DFT results

Within r2SCAN, of the electrons alone, at long wavelengths, Na2BeZnP2 (space group Ibam, #72) is found to have a refractive index anisotropy (Δn) of 0.399.
Within HSE06, of the electrons alone, at long wavelengths, Ba2BiSbO6 (space group R-3, #148) is found to have a refractive index anisotropy (Δn) of 0.029 and a refractive index of 2.150.
AgSbS2 (space group Cmc21) was studied in r2SCAN, of the electrons alone, at long wavelengths, where its refractive index anisotropy (Δn) equals 0.323 and its refractive index equals 3.220. Experiment gives AgSbS2 (miargyrite, C2/c) a size of the birefringence of 0.45 (at 589 nm).
Within r2SCAN, of the electrons alone, Pb2SnBr6 (space group C2/m) is found to have a refractive index anisotropy (Δn) of 0.207 and a refractive index of 2.340.
NaAuS2 (space group C2/m) was studied in r2SCAN, of the electrons alone, at long wavelengths, where its refractive index anisotropy (Δn) equals 1.531 and its refractive index equals 2.651.
Within r2SCAN, of the electrons alone, CsBiHgSe3 (space group Cmcm, #63) is found to have a refractive index anisotropy (Δn) of 0.951 and a refractive index of 2.841.
Within r2SCAN, of the electrons alone, at long wavelengths, Ba2TiS4 (space group Pnma) is found to have a refractive index anisotropy (Δn) of 0.106 and a refractive index of 2.298.
BiTeO3F (space group P21, #4) was studied in r2SCAN, of the electrons alone, at long wavelengths, where its refractive index anisotropy (Δn) equals 0.075 and its refractive index equals 2.111.
Within r2SCAN, of the electrons alone, Mg(ClO2)2 (space group P-1) is found to have a refractive index anisotropy (Δn) of 0.248 and a refractive index of 1.685.
Within r2SCAN, of the electrons alone, at long wavelengths, thallium monofluoride (space group P4/nmm, #129) is found to have a refractive index anisotropy (Δn) of 0.037 and a refractive index of 2.113. In the lab, TlF (Pbcm) shows a refractive index of 2.055 (at 589 nm).
NaCdP (space group P63/mmc, #194) was studied in r2SCAN, of the electrons alone, at long wavelengths, where its refractive index anisotropy (Δn) equals 0.670 and its refractive index equals 3.138.
CsZnAs (space group P63/mmc) was studied in r2SCAN, of the electrons alone, at long wavelengths, where its refractive index anisotropy (Δn) equals 0.977 and its refractive index equals 2.898.
Within r2SCAN, of the electrons alone, at long wavelengths, LuTeI (space group Cmcm) is found to have a refractive index anisotropy (Δn) of 0.503 and a refractive index of 2.357.
monoclinic aluminum orthoniobate was studied in r2SCAN, of the electrons alone, where its refractive index anisotropy (Δn) equals 0.120 and its refractive index equals 1.975.
NaPt2S3 (space group R-3m, #166) was studied in r2SCAN, of the electrons alone, at long wavelengths, where its refractive index anisotropy (Δn) equals 1.118 and its refractive index equals 2.973.
Within r2SCAN, of the electrons alone, at long wavelengths, KGe5As5P2 (space group C2/m) is found to have a refractive index anisotropy (Δn) of 0.779 and a refractive index of 3.271.
LiNbS2 (space group R3m, #160) was studied in r2SCAN, of the electrons alone, at long wavelengths, where its refractive index anisotropy (Δn) equals 1.302.
YCuOSe (space group P4/nmm, #129) was studied in r2SCAN, of the electrons alone, where its refractive index anisotropy (Δn) equals 0.201 and its refractive index equals 2.648.
Li3Br3(ClO2)2 (space group P2, #3) was studied in r2SCAN, of the electrons alone, where its refractive index anisotropy (Δn) equals 0.638 and its refractive index equals 1.774.
thallium tetrafluoroaluminate (space group C2/c, #15) was studied in HSE06, of the electrons alone, at long wavelengths, where its refractive index anisotropy (Δn) equals 0.099 and its refractive index equals 1.616.
Within r2SCAN, of the electrons alone, at long wavelengths, sulvanite-type copper tantalum sulfide is found to have a refractive index anisotropy (Δn) of 0.000 and a refractive index of 2.443. Experiment gives Cu3TaS4 (P-43m) a refractive index of 2.45 (film, at 477 nm, optical interference fringes).
BaPbCl4 (space group P21/m, #11) was studied in r2SCAN, of the electrons alone, at long wavelengths, where its refractive index anisotropy (Δn) equals 0.023 and its refractive index equals 1.964.
Within r2SCAN, of the electrons alone, at long wavelengths, calcium diazide (space group Fddd, #70) is found to have a refractive index anisotropy (Δn) of 0.389 and a refractive index of 1.746.
Within r2SCAN, of the electrons alone, Ba2MgF6 (space group I4/mmm, #139) is found to have a refractive index anisotropy (Δn) of 0.011 and a refractive index of 1.556.